DFT results

| formula | space group | case | functional | remark | result | observed |
|---|---|---|---|---|---|---|
| rhombohedral Hg$_2$Cd$_3$S$_4$Se | R3m | +3% biaxial strain parallel to (0001), zero out-of-plane strain | DFT (PBEsol) | without LO-TO splitting | ω$_{max}$(Γ) 268 cm-1 | - |
| cubic KRhO$_2$ | Fd$\bar{3}$m | - | r2SCAN meta-GGA | - | minimum optical phonon frequency ω$_{min}$ at the Γ point (imaginary modes negative) 155.2 cm-1; lattice thermal conductivity (κ$_{xx}$ + κ$_{yy}$ + κ$_{zz}$)/3 at 300 K 20.66 W/mK; mean κ$_{lat}$ of the monoisotopic crystal at T = 300 K 21.16 W/mK | - |
| BaPbS2 | R-3m | - | r2SCAN meta-GGA | - | direction-averaged optical dielectric constant 6.648; polarization-averaged long-wavelength refractive index 2.578; n$_e$ − n$_o$ -0.159 | - |
| orthorhombic Y$_2$IrSi | Amm2 | uniaxial ε_[001] = +2%, ε$_⊥$ = 0 | HISS | - | calculated band gap 0.00 eV | - |
| trigonal InGaMo$_2$O$_8$ | P$\bar{3}$m1 | - | r2SCAN meta-GGA | doubtful | hole conductivity effective mass (directional harmonic mean) 2.337 m_e | - |
| InGaAl4P2As4 | Cm | +2% biaxial strain in the (100) plane | DFT (PBEsol) | - | calculated min. direct gap 1.184 eV | - |
| cubic ScNiAs | F$\bar{4}$3m | - | DFT (PBEsol) | - | B$_0$ 130 GPa | - |
| orthorhombic HfPd$_5$ | Cmmm | - | DFT (PBEsol) | - | volume 15.2 Å³/atom | - |
| HgZnTe2 | I-42d | - | HISS | - | calculated min. direct gap 1.358 eV | - |
| cubic CdO | Fm$\bar{3}$m | -0.8% [001] uniaxial strain | DFT-LDA | - | volume 12.5 Å³/atom | unstrained CdO (Fm-3m): volume 12.94 Å³/atom (diffraction) |
| tetragonal TiHfCu$_2$Ge$_4$ | P4mm | lattice parameters set to TiTaCu$_2$Ge$_4$ values | DFT (PBEsol) | - | electron-phonon resistivity at 300 K 23.3 uOhm cm | - |
| rhombohedral GaAl$_5$N$_5$As | R3 | - | r2SCAN+D3(BJ) | - | calculated band gap 2.30 eV | - |
| tetragonal Rh$_3$Cu$_2$In | P4/mmm | - | DFT (PBEsol) | - | minimum optical phonon frequency ω$_{min}$ at the Γ point (imaginary modes negative) 107.6 cm-1 | - |
| Sr3Fe2O5 | Immm | at 6 GPa | DFT (PBEsol) | - | average DOS within approximately ±0.2 eV of the Fermi level 0.448 states/eV per atom; spin polarization near E$_F$ -68.92 %; highest spin moment of any atom 2.133 μ_B | Sr3Fe2O5 (Immm) at ambient pressure: ordered moment 2.76 μB (for Fe, 1.4 K, neutron powder diffraction) |
| orthorhombic V$_6$Mo$_3$MnCr$_2$ | Cmmm | +1.2% [010] uniaxial strain | r2SCAN+rVV10 | - | volume 13.1 Å³/atom | - |
| rhombohedral K$_4$CdP$_2$ | R$\bar{3}$m | - | DFT (PBEsol) | without LO-TO splitting | ω$_{max}$(Γ) 344 cm-1 | highest zone-centre phonon 355 cm⁻¹ (powder, far-infrared absorption) |
| tetragonal Nb$_2$Mo$_3$ | I4/mmm | - | N12 | - | minimum optical phonon frequency ω$_{min}$ at the Γ point (imaginary modes negative) 100.2 cm-1 | - |
| orthorhombic PdSnBi$_2$ | Cmmm | lattice parameters set to PdSnSb$_2$ values | r2SCAN+SOC | doubtful | average Fermi velocity 7.990 10⁵ m/s | - |
| trigonal ScIn$_2$N$_3$ | P$\bar{3}$m1 | (0001) plane strained biaxially by -0.75% | PBEsol on HSE06 bands + spin-orbit coupling | - | isotropically averaged electron mobility μ$_e$ at 300 K 1281 cm2/V·s; directionally averaged electron mobility in the plane of the applied strain at T = 300 K 1246 cm2/V·s; μ$_e$,⊥(300 K) along the strain-plane normal 1352 cm2/V·s; direction-averaged hole drift mobility at 300 K 138.3 cm2/V·s; average hole drift mobility in the plane of strain at 300 K 184.1 cm2/V·s; hole mobility μ$_⊥$ at 300 K (perpendicular to the strain plane) 46.54 cm2/V·s | - |
| orthorhombic Y$_2$Co$_2$Ga | Immm | - | r2SCAN meta-GGA | - | volume 18.1 Å³/atom | - |
| Y3IrAg2 | P-3m1 | - | DFT (PBEsol) | - | C33 152.2 GPa; C44 34.15 GPa; directionally averaged bare plasma frequency 4.740 eV; ħω_p,ab 4.755 eV; c-axis Drude plasma frequency 4.711 eV; orientation-averaged ρλ product 11.91 10⁻¹⁶ Ω m² | - |
| tetragonal BaSr$_2$CaZn | P4/mmm | - | DFT (PBEsol) | - | C33 30.91 GPa; C44 7.49 GPa; ħω_p,ab 2.207 eV; c-axis Drude plasma frequency 2.376 eV; in-plane ρλ product 27.74 10⁻¹⁶ Ω m²; ρλ along the c-axis 27.09 10⁻¹⁶ Ω m² | - |
| BeZnSn2As4 | I-4 | - | HSE06 hybrid DFT | - | calculated band gap 1.15 eV | - |
| L12 TaRh3 | Pm-3m | +4.5% shear strain between [110] and [001] | HSE06 hybrid DFT | - | average DOS within approximately ±0.2 eV of the Fermi level 0.341 states/eV per atom; average Fermi velocity 6.953 10⁵ m/s; E$_{strain}$ 19.16 meV per atom; tangential stress 9.483 GPa | - |
| Zr2RuRh | Fm-3m | - | PET-OMAD-S (machine-learned potential) | - | volume 17.0 Å³/atom | - |
| W2TaNbC4 | Pmmm | - | r2SCAN meta-GGA | - | average DOS within approximately ±0.2 eV of the Fermi level 0.399 states/eV per atom | - |
| ilmenite NiTiO3 | R-3 | -0.5% uniaxial strain along [0001] | B3LYP | not the ground state | magnetic moment per atom 0.40 μB/atom | unstrained NiTiO3 (R-3): saturation moment per atom 0.446 μB (in a saturating field, 1.5 K, pulsed-field magnetisation) |
| trigonal CaBe$_2$P$_2$ | P$\bar{3}$m1 | - | DD-RSH-CAM | - | calculated band gap 1.40 eV | - |
| tetragonal Si$_4$C$_3$Ge | I$\bar{4}$2m | +1% [110] uniaxial strain | HSE06 hybrid DFT | - | calculated min. direct gap 0.752 eV; E$_{strain}$ 1.321 meV per atom; stress along the uniaxial loading direction (positive for tension) 3.413 GPa | - |
| orthorhombic Co$_3$Al$_2$Ge$_2$ | Immm | (100) plane strained biaxially by -0.5% | DFT (PBEsol) | - | average DOS within approximately ±0.2 eV of the Fermi level 0.480 states/eV per atom; E$_{strain}$ 0.633 meV per atom; half-trace of the in-plane stress tensor (compression negative) -1.481 GPa | - |
| rhombohedral LiZnSH | R$\bar{3}$m | - | DFT (PBEsol) | - | volume 14.1 Å³/atom | - |
| Ga4InAlP4Sb2 | P1 | - | vdW-DF-C09 | - | heat of formation -0.25 eV/atom | - |